Computed values

In experiments on Ge2SSe (alloy, Pnma), the ionisation energy is 5.6 eV (XPS). Within rev-vdW-DF2, a nanosheet of Ge₂SSe (P2₁/m, no. 11) (1 monolayer) is found to have a VBM depth below vacuum of 4.80 eV.
Within GGA-PBE, scheelite-type HfGeO₄(001) surface (7.8 Å slab) is found to have a VBM depth below vacuum of 7.49 eV.
Within SevenNet-l3i5 (machine-learned potential), a neutral Hᵢ center in CrZrHfN₃ (P3m1, no. 156) (relative to the pure elements, supercell of 24 atoms) is found to have a formation energy E_f of 1.30 eV.
A neutral As-on-P antisite in Al4PAs2Sb (P-42m) (64-atom cell, from the pure elements) was studied in GGA-PBEsol (remark: doubtful: it includes the strain energy of another functional's geometry), where its formation energy E_f equals 0.17 eV.